DFT results

We ran PBE on a 2D form of Mo₂SeS₃ (uniaxial strain εxx = -0.8%, x ∥ shortest lattice vector) and found that its ionization potential (IP) is 5.6 eV.
When WC-type WN is calculated with PBE, the DOS within ~0.2 eV of EF is 0.515 states/eV per atom and the average Fermi velocity is 7.066 10⁵ m/s.
When PdRuSi2 (P21/m) (-1% biaxial strain in the (001) plane) is calculated with PBE, the elastic strain energy is 2.885 meV atom⁻¹ and the average in-plane normal stress (+ tensile, − compressive) is -3.137 GPa.
We ran PBE on LuHf₂TaO₈ (lutetium hafnium tantalum oxide) (I4̄) and found that its calculated electronic band gap is 3.9 eV.
We ran r²SCAN on Nb₃Sn intermetallic (Pm3̄m) (biaxial ε∥ = -0.5%, (111) plane) and found that its lattice parameter a is 4.204 angstrom, its density is 8.886 g/cc, its average nearest-neighbor distance ⟨dNN⟩ is 2.963 angstrom, its shortest Nb–neighbor distance in the first coordination shell is 2.963 angstrom, its longest Nb–neighbour distance in the first coordination sphere is 2.981 angstrom and its out-of-plane strain normal to (111) is 0.413 %. In experiments on unstrained Nb3Sn (Cr3Si type, Pm-3n), the density is 8.95 g/cm³.
When a sheet of CuGaBr4 is calculated with PBE, the electron affinity χ is 4.8 eV.
We ran r²SCAN on InGaAlN₃ (indium gallium aluminum nitride) (Imm2) and found that its calculated electronic band gap is 1.6 eV.
We ran HSE06@PBE on CdHgZn₆S₈ (cadmium mercury zinc sulfide) (P3m1) (+4.5% shear deformation between [112̄0] and [11̄00]) and found that its calculated minimum vertical band gap is 1.757 eV.
We ran PBEsol on Cu2InGaO4 (P-3m1) (on the lattice of Cu2InAlO4) and found that its polycrystalline Poisson's ratio ν (Hill average) is 0.386, its longitudinal wave velocity of the polycrystalline aggregate is 5.970 km s⁻¹, its transverse elastic wave velocity in the polycrystal is 2.569 km s⁻¹ and its Debye temperature from elastic constants is 380.8 K.
When 1T-PtS2 (P-3m1) (on the lattice of PtSe2) is calculated with HSE06+SOC, the calculated minimum vertical band gap is 1.155 eV.
When TiAl2 (Cmmm) (+2% uniaxial strain along [010]) is calculated with EAM (force field), the lowest q = 0 optical phonon frequency ν_opt (minus sign if imaginary) is 193.6 cm⁻¹.
We ran PET-MAD-S 1.6 (machine-learned potential) on B20 RuSi (biaxial ε∥ = +1%, (001) plane) (remark: without LO-TO splitting) and found that its top zone-centre optical mode is 401 cm⁻¹.
When R8 Ge (R-3) (+2.4% biaxial strain in the (0001) plane) is calculated with PBE (remark: doubtful: the average over energy may be far from the value at the Fermi level itself, and can even change the other way), the DOS within ~0.2 eV of EF is 0.150 states/eV per atom.
When Al₂PAs (P3m1) (+1.2% shear deformation between [11̄00] and [0001]) is calculated with HSE06@PBE, the calculated electronic band gap is 2.4 eV.
When In₄S₃Se₃ (P2/m) is calculated with r2SCAN+D3(BJ), the electron band mass is 0.27 mₑ.
When a 2D form of ZrTi₂SnS₈ (zirconium titanium tin sulfide) (+2% in-plane biaxial strain) is calculated with MS2, the calculated minimum vertical band gap is 1.018 eV.
We ran PET-OMat-S (machine-learned potential) on BaYSiH (P6̄m2) and found that its formation energy per atom is -0.5 eV/atom.
We ran PBEsol on Mg2Cd3O5 (Imm2) (on the lattice of Mg2Cu3O5) and found that its calculated minimum vertical band gap is 0.574 eV.
We ran MACE-MPA-0 (machine-learned potential) on LiBiO₃ (lithium bismuth oxide) (R3̄) and found that its C11 is 149.5 GPa, its C12 is 69.45 GPa, its C13 is 13.40 GPa, its C33 is 71.79 GPa and its C44 is 0.68 GPa.
When Mg₃ZnS₄ (magnesium zinc sulfide) (Cmmm) is calculated with revPBE (remark: doubtful: it includes the strain energy of another functional's geometry), the formation energy per atom is -1.2 eV/atom.
When Fe₅Co₄Pd intermetallic (P4/mmm) is calculated with PBEsol (remark: doubtful), the DOS within ~0.2 eV of EF is 0.737 states/eV per atom.
We ran PBEsol on PtSn₄ intermetallic (Ccce) (+1.5% uniaxial strain parallel to [001]) and found that its volume per atom is 24 Å³ per atom. As measured, unstrained PtSn4 (Ccce) has a volume of 23.39 Å³/atom (diffraction).
When Ti3HfCN3 (Amm2) (+0.75% biaxial strain in the (100) plane) is calculated with vdW-DF-C09, the volume per atom is 10 Å³ per atom.
We ran PBE on MgZnO₂ (magnesium zinc oxide) (R3̄m) (biaxial ε∥ = -2%, (0001) plane) and found that its lattice parameter a is 2.981 angstrom, its c is 14.98 angstrom, its density is 5.258 g/cc, its average nearest-neighbor distance ⟨dNN⟩ is 2.113 angstrom, its shortest Mg–neighbor distance in the first coordination shell is 2.099 angstrom and its longest Mg–neighbour distance in the first coordination sphere is 2.099 angstrom.
We ran PBE on CuPt-ordered In₂SbAs (R3m) and found that its density is 5.359 g/cc, its average nearest-neighbor distance ⟨dNN⟩ is 2.730 angstrom, its lattice parameter a is 4.536 angstrom, its c is 22.24 angstrom and its avg. NN distance at the Sb site (4 neighbors) is 2.833 angstrom.
We ran rVV10 on Ba₂BiNbO₆ (barium bismuth niobium oxide) (Pmm2) and found that its density is 6.206 g/cc, its average nearest-neighbor distance ⟨dNN⟩ is 2.149 angstrom, its lattice parameter a is 4.129 angstrom, its cell length b is 8.047 angstrom, its c is 5.416 angstrom and its avg. NN distance at the Ba site (6 neighbors) is 2.831 angstrom.
When RbPbI2Br (P4/mmm) (at 3 GPa) is calculated with PBE, the electron band mass is 0.13 mₑ.
When InPS₄ (I4̄) (biaxial ε∥ = -1.5%, (100) plane) is calculated with PBEsol, the volume per atom is 23 Å³ per atom. In experiments on unstrained InPS4 (I-4), the volume is 23.87 Å³/atom (diffraction).
We ran PBEsol on Mg₄SnGeSi₂N₈ (P1) (-2% uniaxial strain parallel to [001]) and found that its electron band mass is 0.29 mₑ.
We ran r²SCAN on HfN (P63/mmc) (remark: doubtful) and found that its c is 5.589 angstrom.
When a sheet of InS (+1.5% biaxial strain in its plane) is calculated with PBEsol, the ionization potential (IP) is 6.3 eV.
We ran PET-OMat-S (machine-learned potential) on TlBiTe₂ (thallium bismuth telluride) (R3̄m) and found that its lowest q = 0 optical phonon frequency ν_opt (minus sign if imaginary) is 34.36 cm⁻¹.